Computed values

| crystal | symmetry | method | result | expt. |
|---|---|---|---|---|
| C4H12BKO12Sr | P1 | r2SCAN and r2SCAN+rVV10 | refractive index for light polarized at θ = 88° from z and φ = 56° from x 1.508; refractive index for light polarized at θ = 87° from z and φ = 147° from x 1.572; refractive index for light polarized at θ = 4° from z and φ = −73° from x 1.593 | - |
| tetragonal ordered Sn<sub>0.5</sub>Si<sub>0.5</sub>Se<sub>2</sub> | P-42c | r2SCAN | n<sub>o</sub> 2.618; n (E ∥ c) 2.653 | - |
| trigonal WMo<sub>2</sub>Te<sub>6</sub> | P3m1 | r2SCAN | n<sub>o</sub> 4.214; n (E ∥ c) 2.630 | - |
| WMo2Se2S4 | P3m1 | r2SCAN | n<sub>o</sub> 3.789; n (E ∥ c) 2.304 | - |
| hexagonal ordered Cs<sub>0.5</sub>Li<sub>0.5</sub>NH<sub>2</sub> | P6<sub>2</sub>22 | r2SCAN | n<sub>o</sub> 1.678; n (E ∥ c) 1.737 | - |
| orthorhombic SrMgF<sub>4</sub> | Cmc2<sub>1</sub> | r2SCAN | index of refraction for a-polarized light 1.458; refractive index for polarisation parallel to the b-axis 1.434; n (E ∥ c) 1.451 | - |
| LiH2PO3 | Pna21 | r2SCAN | index of refraction for a-polarized light 1.524; refractive index for polarisation parallel to the b-axis 1.540; n (E ∥ c) 1.520 | LiH2PO3 (phase not stated): refractive index 1.526 (single crystal, at 1064 nm, least principal value), refractive index 1.53 (single crystal, at 1064 nm, middle principal value) |
| Ta9VO25 | I-4 | r2SCAN | n<sub>o</sub> 2.203; n (E ∥ c) 2.117 | - |
| orthorhombic Li<sub>2</sub>Ga<sub>2</sub>GeS<sub>6</sub> | Fdd2 | r2SCAN | index of refraction for a-polarized light 2.175; refractive index for polarisation parallel to the b-axis 2.182; n (E ∥ c) 2.110 | - |
| monoclinic B<sub>2</sub>S<sub>2</sub>O<sub>9</sub> | C2 | r2SCAN | refractive index for light polarized at θ = 9° from z and φ = 0° from x 1.587; refractive index for polarisation parallel to the b-axis 1.617; refractive index for light polarized at θ = 81° from z and φ = 180° from x 1.624 | - |
| triclinic ZnGa<sub>2</sub>Te<sub>3</sub>S | P1 | r2SCAN | refractive index for light polarized at θ = 54° from z and φ = −52° from x 2.803; refractive index for light polarized at θ = 80° from z and φ = 46° from x 2.897; refractive index for light polarized at θ = 38° from z and φ = 149° from x 2.947 | - |
| tetragonal ZnBe<sub>3</sub>O<sub>4</sub> | I-42m | r2SCAN | n<sub>o</sub> 1.805; n (E ∥ c) 1.801 | - |
| trigonal BaB<sub>12</sub>H<sub>12</sub> | P31c | r2SCAN | n<sub>o</sub> 1.677; n (E ∥ c) 1.684 | - |
| tetragonal TiSnO<sub>4</sub> | I-4m2 | r2SCAN | n<sub>o</sub> 2.219; n (E ∥ c) 2.158 | - |
| tetragonal Zn<sub>2</sub>SiSe<sub>4</sub> | I-42m | r2SCAN | n<sub>o</sub> 2.466; n (E ∥ c) 2.497 | - |
| hexagonal CsPb(CO<sub>3</sub>)F | P-6m2 | r2SCAN | n<sub>o</sub> 1.822; n (E ∥ c) 1.684 | - |
| Y3CuGeS7 | P63 | r2SCAN | n<sub>o</sub> 2.670; n (E ∥ c) 2.631 | - |
| hexagonal Ba<sub>3</sub>Sr<sub>4</sub>(BO<sub>3</sub>)<sub>3</sub>F<sub>5</sub> | P6<sub>3</sub>mc | r2SCAN | n<sub>o</sub> 1.677; n (E ∥ c) 1.711 | - |
| hexagonal Ca<sub>3</sub>La<sub>3</sub>(BO<sub>3</sub>)<sub>5</sub> | P6<sub>3</sub>mc | r2SCAN | n<sub>o</sub> 1.856; n (E ∥ c) 1.834 | - |
| hexagonal BaMgSiO<sub>4</sub> | P6<sub>3</sub> | r2SCAN | n<sub>o</sub> 1.672; n (E ∥ c) 1.673 | - |
| orthorhombic KSi<sub>2</sub>BO<sub>6</sub> | P2<sub>1</sub>2<sub>1</sub>2<sub>1</sub> | r2SCAN | index of refraction for a-polarized light 1.566; refractive index for polarisation parallel to the b-axis 1.565; n (E ∥ c) 1.566 | refractive index 1.561 (at 589 nm, least principal value, immersion), refractive index 1.564 (at 589 nm, greatest principal value, immersion) |
| P2 Rb3 S8 Sm1 | P21, #4 | r2SCAN | refractive index for light polarized at θ = 43° from z and φ = 180° from x 1.911; refractive index for polarisation parallel to the b-axis 2.035; refractive index for light polarized at θ = 47° from z and φ = 0° from x 2.047 | - |
| langasite-type La<sub>3</sub>Zn<sub>3</sub>SbSi<sub>2</sub>O<sub>14</sub> | - | r2SCAN | n<sub>o</sub> 1.896; n (E ∥ c) 1.887 | - |
| orthorhombic NH<sub>4</sub>TiOF<sub>3</sub> | Pma2 | r2SCAN and r2SCAN+rVV10 | index of refraction for a-polarized light 2.070; refractive index for polarisation parallel to the b-axis 1.628; n (E ∥ c) 1.614 | - |
| weberite-type Sm<sub>3</sub>TaO<sub>7</sub> | C222<sub>1</sub> | r2SCAN | index of refraction for a-polarized light 2.083; refractive index for polarisation parallel to the b-axis 2.090; n (E ∥ c) 2.051 | - |
| tetragonal NH<sub>4</sub>AgWS<sub>4</sub> | I-4 | r2SCAN and r2SCAN+rVV10 | n<sub>o</sub> 2.153; n (E ∥ c) 2.414 | - |
| tetragonal YIn(PO<sub>4</sub>)<sub>2</sub> | I-4m2 | r2SCAN | n<sub>o</sub> 1.761; n (E ∥ c) 1.851 | - |
| wurtzite CdTe | P63mc | r2SCAN and r2SCAN+rVV10 | n<sub>o</sub> 2.689; n (E ∥ c) 2.711 | CdTe (F-43m): refractive index 2.75 (below the absorption edge); CdTe (zincblende, F-43m): refractive index 2.75 (at 1400 nm, 300 K) |
| MgHgSn2P4 | I-4 | r2SCAN | n<sub>o</sub> 3.237; n (E ∥ c) 3.239 | - |
| Al5C3N | P63mc | r2SCAN | n<sub>o</sub> 2.501; n (E ∥ c) 2.636 | - |
| hexagonal ordered W<sub>0.75</sub>Mo<sub>0.25</sub>Te<sub>0.5</sub>Se<sub>1.5</sub> | P-6m2 | r2SCAN and r2SCAN+rVV10 | n<sub>o</sub> 4.014; n (E ∥ c) 2.613 | - |
| orthorhombic ordered GeSe<sub>0.75</sub>S<sub>0.25</sub> | Pmn2<sub>1</sub> | r2SCAN | index of refraction for a-polarized light 5.212; refractive index for polarisation parallel to the b-axis 4.181; n (E ∥ c) 4.274 | - |